{"formula": "Ta6O", "sg": "C2/m", "case": "+2.4% biaxial strain in the (001) plane", "xc": "HSE12s+SOC", "computed band gap [eV]": 0.00}
{"formula": "Sn2Cu", "sg": "C2/c", "xc": "HSE12", "computed band gap [eV]": 0.00}
{"formula": "HfTiN2S", "sg": "I4mm", "case": "+1% biaxial strain in the (001) plane", "xc": "LC-ωPBE+SOC", "computed band gap [eV]": 6.45}
{"formula": "NaInS2", "sg": "R-3m", "xc": "HSE06", "computed band gap [eV]": 2.82, "lab value": "band gap 2.3 eV"}
{"formula": "LaPdGa2Si", "sg": "Imm2", "xc": "HSE06", "computed band gap [eV]": 0.00}
{"formula": "2H-tungsten ditelluride", "xc": "HISS+SOC", "computed band gap [eV]": 0.97, "lab value": "WTe2 (1T' monolayer, Pmn21): band gap 0.06 eV (monolayer, film, doped, ARPES)"}
{"formula": "KCuS", "sg": "P63/mmc", "xc": "DD-r²SCANH", "computed band gap [eV]": 1.63}
{"formula": "Mg3Sc4Zr", "sg": "P4/mmm", "xc": "PBEsol", "computed band gap [eV]": 0.00}
{"formula": "Ru2Co3", "sg": "C2/m", "xc": "HSE06", "computed band gap [eV]": 0.00}
{"formula": "Al7P4As3", "sg": "R3", "xc": "AM05", "computed band gap [eV]": 1.44}
{"formula": "HfIrCu", "sg": "Cmcm", "case": "-0.8% biaxial strain in the (010) plane", "xc": "vdW-DF3-opt1", "computed band gap [eV]": 0.00}
{"formula": "LaAuS2", "sg": "C2/m", "xc": "QSGW", "computed band gap [eV]": 3.23}
{"formula": "Ag3Zn5", "sg": "Cmmm", "xc": "HSE06", "computed band gap [eV]": 0.00}
{"formula": "MgRhN", "sg": "P42/mmc", "xc": "HISS", "computed band gap [eV]": 0.00}
{"formula": "Ca2AuCu3", "sg": "Cm", "case": "on the lattice of Ca2AuZn3", "xc": "BEEF-vdW", "computed band gap [eV]": 0.00}
{"formula": "FrBe2BO3F2", "sg": "R32", "case": "+2% biaxial strain in the (0001) plane", "xc": "DD-r²SCANH", "computed band gap [eV]": 10.03}
{"formula": "CsKZn2P2", "sg": "P-3m1", "xc": "HSEsol", "computed band gap [eV]": 1.23}
{"formula": "Sc3AlN4", "sg": "Pm-3m", "case": "at 8 GPa", "xc": "LC-ωPBE", "computed band gap [eV]": 6.26}
{"formula": "Cu4SnGeS6", "sg": "Cm", "case": "+1% biaxial strain in the (100) plane", "xc": "PBEsol", "computed band gap [eV]": 0.00}
{"formula": "FrRbAg2Te2", "sg": "P-3m1", "case": "on the lattice of FrKAg2Te2", "xc": "r²SCANh", "computed band gap [eV]": 1.47}
{"formula": "SrPb5Te6", "sg": "C2/m", "case": "+4.5% biaxial strain in the (010) plane", "xc": "PBEsol", "computed band gap [eV]": 0.90}
{"formula": "chalcopyrite CuBSe2", "sg": "I-42d", "case": "-3% uniaxial strain along [001]", "xc": "TASK", "computed band gap [eV]": 1.92}
{"formula": "NiCuAg3", "sg": "Cm", "case": "at 16 GPa", "xc": "HSE06", "computed band gap [eV]": 0.00}
{"formula": "Be2GeSiAs4", "sg": "I-4", "xc": "HISS", "computed band gap [eV]": 1.52}
{"formula": "VIr2Zn", "sg": "P4/mmm", "case": "at 4 GPa", "xc": "r2SCAN", "computed band gap [eV]": 0.00}
{"formula": "HZO (HfZrO4)", "sg": "Pc", "xc": "AM05", "computed band gap [eV]": 3.92}
{"formula": "rock-salt magnesium selenide", "xc": "HSE06", "computed band gap [eV]": 2.66, "lab value": "MgSe (zincblende, F-43m): band gap 4.0 eV"}
{"formula": "CdY2Ag", "sg": "P4/mmm", "case": "+2.4% biaxial strain in the (001) plane", "xc": "PBEsol", "computed band gap [eV]": 0.00}
{"formula": "strontium hexafluorogermanate (SrGeF6)", "sg": "Fm-3m", "case": "+2.4% biaxial strain in the (111) plane", "xc": "HSE06", "computed band gap [eV]": 8.60}
{"formula": "LaScIn", "sg": "P4/nmm", "xc": "HISS", "computed band gap [eV]": 0.00}
{"formula": "Zn2GaPN4", "sg": "I-4", "xc": "HSE06", "computed band gap [eV]": 3.89}
{"formula": "cadmium telluride (CdTe)", "sg": "P63/mmc", "xc": "r2SCAN", "computed band gap [eV]": 0.00, "lab value": "CdTe (F-43m): band gap 1.56 eV (0 K)"}